[DFT (PBEsol)] AsCu3S4 in P-43m, No. 215: E_form = -0.24 eV/atom [experimental value: AsCu3S4 (Pmn21): formation enthalpy = -172.2 kJ/mol, or -0.2231 eV/atom (powder, 298 K, EMF)]
[DFT-LDA] Al3As2InSb2 in R3m, No. 160: incompressibility = 60 GPa
[r2SCAN meta-GGA] Ce2Co2Si5Ge in Amm2: DOS near E_F (about ±0.4 eV) = 1.238 states/eV per atom, ω_max(Γ) of the simulation cell = 412.2 cm⁻¹, ΔE_mix vs. I4mm CeCoGe3 and I4mm CeCoSi3 = 0.198 meV per atom
[r2SCAN meta-GGA] CdSSe2Zn2 in Cm, No. 8, uniaxial [100] strain of +1%: frequency of the lowest Γ-point optical mode (negative values denote imaginary frequencies) = 53.80 cm⁻¹, average ε_∞ = 6.168, long-wavelength index of refraction (isotropic average) = 2.484
[RPA@r2SCAN] CaSWO6 in P3 (remark: doubtful: it includes the strain energy of another functional's geometry): E_form = -2.15 eV/atom
[Stillinger-Weber (force field)] CdHgSe4Zn2 in Amm2, No. 38: incompressibility = 59 GPa
[BEEF-vdW] BaSr3SbBr5 in Imm2, -0.8% biaxial strain in the (010) plane: E_strain = 0.768 meV per atom, average in-plane stress (tensile positive) = -0.373 GPa
[PET-MAD-S 1.6 (machine-learned potential)] GePbSi3 in R3m, No. 160: E_form = 0.25 eV/atom
[DFT (PBEsol)] SnGeSi2O8 in Immm: frequency of the lowest Γ-point optical mode (negative values denote imaginary frequencies) = 131.8 cm⁻¹, average ε_∞ = 4.045, orientation-averaged phonon thermal conductivity at 300 K = 22.27 W m-1 K-1, mean phonon thermal conductivity κ_ph at 300 K, excluding phonon-isotope scattering = 23.07 W m-1 K-1, long-wavelength index of refraction (isotropic average) = 2.011
[PBEsol+U] AgS4VZn in I-4, No. 82: average volume per atom = 21.9 Å^3/atom
[DFT (PBEsol)] GeSi2 in I-4m2, No. 119, uniaxial [001] strain of +1.2%: E_strain = 1.052 meV per atom, σ_uniaxial (tensile > 0) = 1.367 GPa
[r2SCAN meta-GGA] IrO2 in P42/mnm, -2% uniaxial strain along [100]: frequency of the lowest Γ-point optical mode (negative values denote imaginary frequencies) = 179.3 cm⁻¹